{"formula": "BaLa3Pd", "sg": "Pm-3m", "xc": "DFT (LDA)", "density of states within about 0.2 eV of the Fermi level [states/eV per atom]": 2.363, "shear modulus (Hill average) [GPa]": 5.56, "Young's modulus (Hill average) [GPa]": 15.89, "elastic constant C11 [GPa]": 52.69, "elastic constant C12 [GPa]": 29.09, "elastic constant C44 [GPa]": 3.18}
{"formula": "KLaO₂", "sg": "P6₃/mmc", "expt.": "KLaO2 (R-3m): volume = 18.49 Å³/atom (diffraction)", "xc": "SevenNet-l3i5 (machine-learned potential)", "volume [Å³ per atom]": 19.0}
{"formula": "Ni₂GaAl", "sg": "Fm3̄m", "xc": "DFT-PBEsol", "electron-phonon coupling constant λ": 0.360, "electrons' mean free path at 300 K [nm]": 13.39}
{"formula": "CrSnO₄", "sg": "P2₁3", "xc": "DFT-PBEsol", "volume [Å³ per atom]": 14.2}
{"formula": "ZnIn₂Se₄", "sg": "P4̄2m", "xc": "optB88-vdW+U", "elastic Debye temperature [K]": 210.7}
{"formula": "BaSrRhNiO₆", "sg": "F4̄3m", "xc": "PET-OMat-S (machine-learned potential)", "remark": "without LO-TO splitting", "highest zone-center phonon [cm⁻¹]": 670}
{"formula": "In₆Sb₂Se₃S", "sg": "Amm2", "xc": "DFT-PBEsol", "formation energy [eV per atom]": -0.32}
{"formula": "KTlPb₂Br₆", "sg": "R3", "xc": "hybrid DFT (HSE06)", "formation energy [eV per atom]": -1.22}
{"formula": "Ba6HfO8", "sg": "Fm-3m", "case": "at 1 GPa", "xc": "HSEsol", "calculated smallest direct gap [eV]": 3.786}
{"formula": "Ti2VPt", "sg": "P4/mmm", "case": "on the lattice of Hf2VPt", "xc": "r2SCAN+SOC", "density of states within about 0.2 eV of the Fermi level [states/eV per atom]": 1.172, "mean Fermi velocity [10⁵ m/s]": 3.031}
{"formula": "La2NbAsO8", "sg": "I-4m2", "xc": "DFT-PBEsol", "lowest optical phonon at the zone centre (negative if imaginary) [cm⁻¹]": 78.34, "mean electronic relative permittivity": 3.865, "long-wavelength refractive index (mean over directions)": 1.966, "birefringence (extraordinary less ordinary index)": 0.167}
{"formula": "InAuNiSn", "sg": "P3m1", "xc": "PET-OMat-S (machine-learned potential)", "elastic constant C44 [GPa]": 38.27, "Poisson's ratio (Hill average)": 0.349, "longitudinal speed of sound in a polycrystal [km/s]": 3.513, "transverse speed of sound in a polycrystal [km/s]": 1.690, "elastic Debye temperature [K]": 207.7}
{"formula": "cubic MgO₂", "case": "biaxially strained by -4.5% in the (001) plane, cell otherwise fixed", "xc": "SevenNet-0 (machine-learned potential)", "energy relative to the unstrained cell [meV/atom]": 36.09, "mean in-plane stress, positive in tension [GPa]": -14.73}
{"formula": "Sc₂ZnSb", "sg": "Amm2", "xc": "hybrid DFT (HSE06)", "density of states within about 0.2 eV of the Fermi level [states/eV per atom]": 0.518, "mean Fermi velocity [10⁵ m/s]": 4.199}
{"formula": "Ti3MoSi2", "sg": "P4/mmm", "xc": "PET-MAD-S 1.6 (machine-learned potential)", "shear modulus (Hill average) [GPa]": 52.29, "Young's modulus (Hill average) [GPa]": 139.9, "elastic constant C11 [GPa]": 192.4, "elastic constant C12 [GPa]": 159.5, "elastic constant C13 [GPa]": 81.63, "elastic constant C33 [GPa]": 264.8}
{"formula": "Mg2H2O3", "sg": "P-3m1", "xc": "DFT (LDA)", "remark": "without LO-TO splitting", "highest zone-center phonon [cm⁻¹]": 3795}
{"formula": "Mg₄ZnCd₃Hg₄", "sg": "P4̄3m", "xc": "MS-PBEl", "volume [Å³ per atom]": 23.6}
{"formula": "Na₂CaSnSTe₃", "sg": "Cm", "case": "biaxially strained by +2% in the (100) plane", "xc": "DFT (r2SCAN)", "remark": "doubtful: two programs disagree under PBEsol", "lattice constant a [Å]": 9.119, "strain normal to the (100) plane [%]": -2.023}
{"formula": "Nb6RhNi", "sg": "Pm-3", "xc": "DFT (LDA)", "density of states within about 0.2 eV of the Fermi level [states/eV per atom]": 0.840}
{"formula": "Sc₂AgGa₃", "sg": "P3m1", "case": "in the unit cell of Sc₂CuGa₃", "xc": "HISS", "density of states within about 0.2 eV of the Fermi level [states/eV per atom]": 0.195}
{"formula": "Cr₂Ta₂C₃", "sg": "C2/m", "case": "biaxially strained by +1% in the (010) plane", "xc": "hybrid DFT (HSE06)", "calculated band gap [eV]": 0.00}
{"formula": "SrCu₂GeP", "sg": "I4mm", "xc": "DFT (r2SCAN)", "volume [Å³ per atom]": 17.4}
{"formula": "MoAs₂", "sg": "C2/m", "case": "5 GPa", "xc": "DFT (r2SCAN)", "bulk modulus [GPa]": 174}
{"formula": "Sr4Cd", "sg": "Pm-3m", "xc": "DFT (r2SCAN)", "density of states within about 0.2 eV of the Fermi level [states/eV per atom]": 1.532, "Drude plasma energy (mean over directions) [eV]": 3.112, "resistivity times mean free path, ρλ (mean over directions) [10⁻¹⁶ Ω m²]": 19.52}